Simulation summary

LiTaPtZn (F-43m)
functional: GGA-PBEsol
electron band mass: 0.33 mₑ

TiGaB (P-6m2), +0.5% biaxial strain in the (0001) plane
functional: GGA-PBEsol
strain along the (0001) plane normal: -0.320 %

Y<sub>2</sub>S<sub>3</sub> (Fddd)
functional: HSE
a-axis lattice constant: 7.961 angstrom
b lattice parameter: 11.09 angstrom
lattice parameter c: 23.56 angstrom
theoretical density: 3.498 g/cm^3
mean distance to the closest neighbouring atom: 2.714 angstrom
experiment: Y2S3 (δ, P21/m): density = 3.87 g/cm³

Pt<sub>5</sub>Au (Cmmm)
functional: SCAN+rVV10
remark: doubtful: it includes the strain energy of another functional's geometry
E<sub>f</sub>: 0.06 eV/atom

Pd<sub>5</sub>SnAs (P4/mmm)
functional: MS-PBEl
N(E) within ~0.2 eV of E<sub>F</sub>: 0.450 states/eV per atom

W<sub>3</sub>Mn (Cmmm)
functional: GGA-PBEsol
Poisson's ratio (Voigt–Reuss–Hill average): 0.305
polycrystalline longitudinal sound velocity: 5.219 km s⁻¹
v<sub>t</sub> (polycrystal): 2.763 km s⁻¹
Debye temperature (elastic): 376.1 K

YFe<sub>2</sub>P<sub>2</sub> (I4/mmm)
functional: r²SCAN
remark: without LO-TO splitting
highest phonon wavenumber at q = 0 (without LO–TO splitting): 422 cm⁻¹

WNi<sub>3</sub>Cu<sub>2</sub> (P4/mmm), with the lattice vectors of WNi<sub>3</sub>Zn<sub>2</sub>
functional: r²SCAN
product of resistivity and electron mean free path along the c direction: 9.572 10⁻¹⁶ Ω m²

Y<sub>2</sub>ScNiCu<sub>2</sub>Al<sub>3</sub> (Amm2)
functional: vdW-DF3-opt2
volume per atom: 17.7 Å3/atom

La<sub>2</sub>Al<sub>3</sub>Si (Pmm2)
functional: SevenNet-0 (machine-learned potential)
remark: without LO-TO splitting
highest phonon wavenumber at q = 0 (without LO–TO splitting): 338 cm⁻¹

BaMgCu (P-6m2)
functional: PET-OMAD-S (machine-learned potential)
bulk modulus: 29 GPa

Ta<sub>3</sub>Be<sub>2</sub> (P4/mbm)
functional: GGA-PBEsol
bulk modulus: 196 GPa

ScAlF<sub>6</sub> (Fm-3m)
functional: GGA-PBEsol
E<sub>f</sub>: -3.78 eV/atom

Sr<sub>4</sub>NBiO (I4mm)
functional: DFT-LDA
E<sub>f</sub>: -1.49 eV/atom

MgGeO<sub>3</sub> ilmenite, ε_[0001] = -3%, uniaxial
functional: r2SCAN+D3(BJ)
remark: without LO-TO splitting
highest phonon wavenumber at q = 0 (without LO–TO splitting): 741 cm⁻¹
experiment: unstrained MgGeO3 (R-3): highest zone-centre phonon = 719 cm⁻¹ (powder, 293 K, Raman spectroscopy)

Rb<sub>2</sub>GeF<sub>2</sub>Cl<sub>4</sub> (I4/mmm)
functional: SevenNet-l3i5 (machine-learned potential)
remark: without LO-TO splitting
highest phonon wavenumber at q = 0 (without LO–TO splitting): 537 cm⁻¹